Simulation summary

[SCAN+rVV10] RbH2I (Pmmn) (remark: doubtful: it relaxed to a cell whose proportions differ from the given one's by over 8%): V/N = 27 Å^3/atom
[PBEsol] Ga2NiMgCa (P4/mmm): V/N = 20 Å^3/atom
[r2SCAN] Sn2AuCu5 (Amm2), biaxially strained by -1.5% in the (001) plane: V/N = 15 Å^3/atom
[PBEsol] BAl4As4Sb (I-4m2): lowest optical phonon frequency at Γ (imaginary shown as negative) = 52.23 cm^-1
[AM05] AlInScAg (Pmmm): formation energy from the elements = -0.3 eV per atom
[r2SCAN+rVV10] Ga2CoS4 (P-3m1): formation energy from the elements = -0.8 eV per atom
[PBEsol] Sn6CuPt3 (R-3m): calculated energy band gap = 0.0 eV
[AM05] rock-salt CdTe (Fm-3m), +1.5% biaxial strain in the (110) plane: near-Fermi-level density of states (DOS, window half-width ≈ 0.2 eV) = 0.481 states/eV per atom, avg. Fermi velocity vF = 5.792 10⁵ m/s, E_strain = 2.762 meV atom⁻¹, direction-averaged in-plane stress σip (positive for tension) = 1.101 GPa
[HSE06] LuCa3NP2 (Immm): calculated energy band gap = 1.2 eV
[LAK] AlCu3Ti (Cmcm): near-Fermi-level density of states (DOS, window half-width ≈ 0.2 eV) = 0.408 states/eV per atom
[HSE06] Ir5Ta4As5 (I-4): formation energy from the elements = -0.7 eV per atom
[PET-OMAD-S+D3(BJ) (machine-learned potential)] C5H10N2O5 (C2/c), P = 1.5 GPa: V/N = 8 Å^3/atom [experiment: C5H10N2O5 (C2/c) at ambient pressure: volume = 8.90 Å³/atom (150 K, diffraction)]
[LDA] ZrAl2SrO6 (R32): conduction-band effective mass = 1.41 mₑ
[HSE06+D3(BJ)] CH8N4O4Te (P-1), +1% biaxial strain in the (100) plane: conduction-band effective mass = 0.96 mₑ
[PBEsol] Zn2Fe5Cr (I4/mmm) (remark: doubtful): bulk modulus K = 196 GPa
[WC] Al5CuAgRh (P3m1) (remark: doubtful: it includes the strain energy of another functional's geometry): formation energy from the elements = -0.3 eV per atom
[r2SCAN] GaBN2 (P3m1): conduction-band effective mass = 0.35 mₑ
[LDA] PdNiBa2O6 (R3) (remark: doubtful: it includes the strain energy of another functional's geometry): formation energy from the elements = -1.7 eV per atom
[MACE-MPA-0 (machine-learned potential)] BaMg2Au2 (I4/mmm): V/N = 26 Å^3/atom
[r2SCAN] Cu3Pb (R-3m): near-Fermi-level density of states (DOS, window half-width ≈ 0.4 eV) = 0.294 states/eV per atom, relative energy E_rel (reference: Pmmn structure) = -25.87 meV atom⁻¹
[r2SCAN+rVV10+SOC] CoPtNi2Si4 (I4mm), +1.2% biaxial strain in the (001) plane: near-Fermi-level density of states (DOS, window half-width ≈ 0.2 eV) = 0.293 states/eV per atom, E_strain = 3.296 meV atom⁻¹, direction-averaged in-plane stress σip (positive for tension) = 3.646 GPa
[PET-OMat-S (machine-learned potential)] GaAlSr6O2 (P4/mmm), ordered, space group P4/mmm, 67% unlike pairs: E − E(Fm-3m ordering) = 0.027 meV atom⁻¹
[PBEsol] Ti4RuZn (P4/mmm): near-Fermi-level density of states (DOS, window half-width ≈ 0.2 eV) = 0.708 states/eV per atom
[r2SCAN] Cu2BeGeO4 (I-4): near-Fermi-level density of states (DOS, window half-width ≈ 0.2 eV) = 0.503 states/eV per atom